DFT results

- SnWS₂Se₂ in P3m1: MACE-MPA-0 (machine-learned potential) (remark: doubtful: it includes the strain energy of another functional's geometry) energy of formation -0.26 eV/atom
- CdMgTe2 in P3m1: PBE hole mass (harmonic mean over directions) 0.305 m_e
- SnMgSe₂ in R3̄m: PBEsol theoretical band gap 0.28 eV
- TaSnS₂Se₂ in P3m1: PBE+D3(BJ) volume 21.5 Å³/atom
- zinc germanium nitride in P2₁/c, +0.75% biaxial strain in the (001) plane: PBEsol volume 12.1 Å³/atom; vs experiment: unstrained ZnGeN2 (Pna21): volume 11.40 Å³/atom (diffraction)
- fcc palladium, -0.5% uniaxial strain along [111]: GFN1-xTB (tight binding) energy relative to the unstrained cell 0.036 meV/atom, uniaxial stress, positive in tension -0.363 GPa
- ordered Hf₀.₇₅Zr₀.₂₅O₂ in Amm2: PBE0 theoretical band gap 6.78 eV
- yttrium oxytelluride in I4/mmm: r2SCAN volume 19.1 Å³/atom
- SrVAs₂ in I4/mmm: PBEsol energy of formation -0.72 eV/atom
- TiTaSi₂ in P6̄m2, +1.2% uniaxial strain along [001]: PBEsol lowest optical phonon at the zone centre (negative if imaginary) 134.8 cm⁻¹
- InNbC₂ in P6₃mc, -1.5% biaxial strain in the (0001) plane: HSE06@PBE theoretical band gap 1.20 eV
- Cu4SiCO6 in C2, at 4 GPa: RPBE theoretical band gap 1.47 eV
- CsTi2CP in P4mm: PET-OMAD-S (machine-learned potential) (remark: without LO-TO splitting) top optical phonon 563 cm-1
- selenium in Pm3̄m: r2SCAN density of states within about 0.2 eV of the Fermi level 0.488 states/eV per atom, mean Fermi velocity 15.99 10⁵ m/s
- PbAl₂HfO₆ in R32: MACE-MPA-0 (machine-learned potential) (remark: without LO-TO splitting) top optical phonon 750 cm-1
- ordered InSe₀.₅S₀.₅ in Pmn2₁: SevenNet-0 (machine-learned potential) volume 26.9 Å³/atom